At the r2SCAN meta-GGA level, Ba₂SiO₃(CO₃) (space group P2₁, #4) shows a volume of 16 Å³/atom.

At the r2SCAN+D4 level, P₈S₁₉ (space group R3, #146) shows a volume of 31 Å³/atom.

At the r2SCAN meta-GGA level, SrAu₂Cd₂ (space group I4/mmm, #139) shows a volume of 24 Å³/atom.

When Rb2O (Fm-3m) is measured, the volume is 25.52 Å³/atom (diffraction). At the DFT (PBE) level, antifluorite Rb2O (space group Fm-3m) shows a volume of 27 Å³/atom.

At the DFT (PBEsol) level, Li₄Ag₂In (space group Fmm2, #42) shows a volume of 18 Å³/atom.

At the r2SCAN+U level, CuMn₂F₆ (space group P2, #3) shows a volume of 12 Å³/atom.

At the r2SCAN meta-GGA level, Sr2RuH5 (space group P4/mmm) shows a volume of 14 Å³/atom.

According to r2SCAN meta-GGA, BeH(BH₄) (space group I2₁2₁2₁, #24) has a volume of 9 Å³/atom.